KC2N2I [C2/m] by DSH => theoretical band gap Eg 7.86 eV
CaMg2PBi [P3m1], (11-20) slab, 4.5 Å thick by HISS => theoretical band gap Eg 1.99 eV
Cd3Zn2S2Te3 [Imm2], (100) slab, 8.6 Å thick by HISS => theoretical band gap Eg 2.30 eV
AuCuSi [F-43m] by HSE06 => theoretical band gap Eg 0.00 eV
Sr3MnN3 [P63/m], (0001) surface, 5.2 Å film by vdW-DF => theoretical band gap Eg 0.00 eV
AgBiF4 [P4/mmm] by CAM-B3LYP => theoretical band gap Eg 6.96 eV
NbAuAl [I4mm], (100) slab, 8.9 Å thick by WC => theoretical band gap Eg 0.00 eV
In4GaAs5 [I-4], (100) surface, 19.0 Å film by LDA => theoretical band gap Eg 0.59 eV [experiment: In0.8Ga0.2As (alloy, zinc blende, F-43m): band gap 0.52 eV (film, 300 K, photoluminescence)]
PbZnSe2 [P63mc], sheet, 1 layer by vdW-DF2 => theoretical band gap Eg 0.72 eV
Pt5Au [P4/mmm], (110) slab, 9.9 Å thick by HSE06 => theoretical band gap Eg 0.00 eV
Sc3Ru2Co [Cmmm], (010) surface, 19.9 Å film by BEEF-vdW => theoretical band gap Eg 0.00 eV
K4InBrCl4 [Cm] by HSE06 => theoretical band gap Eg 4.10 eV